Simulation summary

[HSE06 hybrid DFT] Hf5Na2N6 (#166): calculated bandgap = 0.0 eV
[r2SCAN+rVV10] skippenite (Bi2TeSe2), neutral Bi monovacancy (V_{Bi}), Bi-rich: formation energy = 2.8 eV
[HSE06+D3] Cu2CdGeTe4 (I-42m): calculated minimum direct energy gap = 0.90 eV, calculated Eg (with SOC) = 0.58 eV, ρ = 6.24 g cm⁻³, decomposition energy (negative if stable) = -5 meV per atom; vs experiment: density 6.05 g/cm³ (tetragonal)
[GGA-PBEsol] AlIn2Ni12Te2 (#107): bulk modulus = 151 GPa
[band alignment in G0W0 (on r2SCAN's bands)] pyrochlore Sn2Ho2O7, (110) surface plane (remark: 4f levels left out): E_vac − E_VBM at the G0W0 level = 7.27 eV, electron affinity χ of the lowest-energy surface from G_0W_0 = 2.07 eV
[HSE06, as a correction to r2SCAN] KSc3Ta2W2O16 (P2/c), (010) surface: HSE06 ionisation potential (IP) = 7.99 eV, depth of the HSE06 conduction band minimum below the vacuum level = 3.04 eV
[r2SCAN+rVV10] InLaSrSeS3 (#26): mean atomic volume = 25 Å³/atom
[r2SCAN meta-GGA] Tc2TaHf (#225): total magnetic moment per atom = 0.0 μ_B/atom
[an independent-particle absorption spectrum (r2SCAN+U, shifted to HSE06's gap)] Ti2Al6Mg6BaO20 (#148), gap: HSE06, wavelength: 589, thickness: 500: calculated absorption onset relative to the band gap = 0.07 eV, n(589 nm) = 1.84, refractive-index anisotropy at 589 nm = 0.038
[G0W0@r2SCAN (with r2SCAN's spin-orbit coupling added)] BeCdTe2 (#122): calculated minimum direct band gap (G0W0+SOC) = 2.75 eV, calculated offset of the smallest direct gap above the band gap in G0W0 with SOC = 0.00 eV
[r2SCAN meta-GGA] W2HfO8 (#12): formation energy = -2.7 eV/atom
[r2SCAN+rVV10] OsSiS (#14): rigidity modulus = 137 GPa, E-modulus = 331 GPa
[r2SCAN meta-GGA] ordered Cs0.75K2.25B6O10Br (#8): total magnetic moment per atom = 0.0 μ_B/atom
[HSE06 hybrid DFT] Cu2RhSiS4 (I-42m): formation energy = -0.5 eV/atom
[r2SCAN meta-GGA] MoTiHf (#156), (01-12) surface plane: E_surf = 2.1 J/m²
[r2SCAN+rVV10] LiMnO4 (Cmcm): mean atomic volume = 11 Å³/atom; vs experiment: volume 12.27 Å³/atom (diffraction)
[r2SCAN meta-GGA] TiTh2N4 (#64), neutral N monovacancy (V_{N}): ΔM_tot per vacancy = 0.00 μB
[r2SCAN meta-GGA] MoTaTi (#8), (010) surface plane: electron work function = 4.6 eV
[r2SCAN meta-GGA] TiCrNaO4 (#11): ρ = 3.71 g cm⁻³, decomposition energy (negative if stable) = 29 meV per atom, cohesive energy = 5.67 eV/atom
[r2SCAN+rVV10] ordered K0.5Na1.5BaO2 (#11): ρ = 4.20 g cm⁻³, decomposition energy (negative if stable) = 30 meV per atom, cohesive energy = 3.93 eV/atom
[GGA-PBEsol] SnOs2Dy2 (#15): ρ = 12.89 g cm⁻³, decomposition energy (negative if stable) = 143 meV per atom, Fermi-level density of states = 0.54 per eV per atom
[HSE06 hybrid DFT] GaZnLiSi3S3 (#12): calculated bandgap = 1.4 eV
[HSE06 hybrid DFT] V6Sc2O9 (#12): total magnetic moment per atom = 0.0 μ_B/atom
[r2SCAN meta-GGA] WNiN2 (#194): largest atom-resolved magnetic moment = 1.37 μB, magnetisation μ0M = 0.00 T, abs((N_↑ − N_↓)/(N_↑ + N_↓)) at EF = 0.00 %, energy of the lowest non-ferromagnetic order relative to the ferromagnetic state = -94 meV per magnetic atom
[r2SCAN meta-GGA] Pb3Ca2O8 (#12): ρ = 6.95 g cm⁻³, decomposition energy (negative if stable) = 19 meV per atom, cohesive energy = 4.43 eV/atom
[r2SCAN meta-GGA] Li3LaC3N6 (#161), (10-10) surface plane: E_surf = 0.5 J/m²
[a hydrogen-like model (on r2SCAN+rVV10's band mass)] Al2Li3SbTe2Br2 (#119), Br monovacancy (V_{Br}) (remark: a hydrogen-like estimate): donor ionisation energy EC − ED calculated with DD-RSH-CAM = 0.09 eV, distance of the deepest anion-vacancy transition level from the closest band edge in DD-RSH-CAM = 0.09 eV
[r2SCAN+rVV10] AgVO2(OH)2 (C2/c): mean atomic volume = 10 Å³/atom; vs experiment: AgVO2(OH)2 (Pnma): volume 12.87 Å³/atom (diffraction)
[GGA-PBEsol] Rh2ErSi3 (#191), (10-11) surface plane: E_surf = 1.6 J/m²
[r2SCAN+rVV10] WPbTe3 (#2): total magnetic moment per atom = 0.0 μ_B/atom
[r2SCAN meta-GGA] Ir5FeLa4 (#5): rigidity modulus = 23 GPa, E-modulus = 66 GPa
[r2SCAN+rVV10] β-VAg3O4, (110) surface plane: E_vac − E_VBM (semilocal DFT) = 6.44 eV, electron affinity χ from a semilocal functional = 5.66 eV